Computed values

1. C15 LaOs₂ (space group Fd3̄m): PET-MAD-S 1.6 (machine-learned potential) longitudinal sound speed in the polycrystalline material 3.475 km s⁻¹, speed of sound (shear waves, polycrystal) 1.332 km s⁻¹, elastic Debye temperature θD 168.2 K
2. AgLa₂Pb (space group Fm3̄m): hybrid DFT (HSE06) (remark: doubtful: the average over energy may be far from the value at the Fermi level itself, and can even change the other way) DOS within ~0.4 eV of EF 0.676 states/eV per atom
3. CuCNSe (space group P63mc): r²SCAN-L computed band gap 1.96 eV
4. MnRuP4 (space group P2/m): PET-OMat-S (machine-learned potential) elastic Debye temperature θD 615.0 K
5. chalcopyrite AlCuS₂ (space group I4̄2d): DFT (r2SCAN) median energy of optical transitions 6.855 eV
6. AsB₄P₂Sb (space group Pm), 1:1 superlattice: hybrid DFT (HSE06) me* 0.28 mₑ
7. Ca₂GeN₂Rh₂Si (space group P4mm), 1:1 superlattice: HISS atomic volume 15.9 Å³/atom
8. GaNb₂O₈Sc (space group P1̄), 2:2 superlattice: HLE17 computed band gap 3.48 eV
9. Pd₂V (space group Immm): DFT (r2SCAN) DOS within ~0.4 eV of EF 0.797 states/eV per atom
10. Al₂Ir (space group Fm3̄m): PET-OMAD-S (machine-learned potential) E_form -0.61 eV/atom
11. C15 Cr₂Ta: MS-PBEl E_form 0.02 eV/atom; vs measured: formation enthalpy -26.99 kJ/mol, or -0.09323 eV/atom (298 K, heat capacity combined with earlier thermochemical measurements)
12. Ag₄AuPt (space group P3̄m1), 2:2 superlattice: DFT (r2SCAN) crystallographic density Dx 13.52 g/cm3, mean nearest-neighbour (NN) spacing 2.857 angstrom, unit-cell parameter a 2.857 angstrom, unit cell dimension c 28.62 angstrom, average nearest-neighbor distance around Au (CN = 12) 2.898 angstrom, average nearest-neighbor distance around Pt (CN = 12) 2.864 angstrom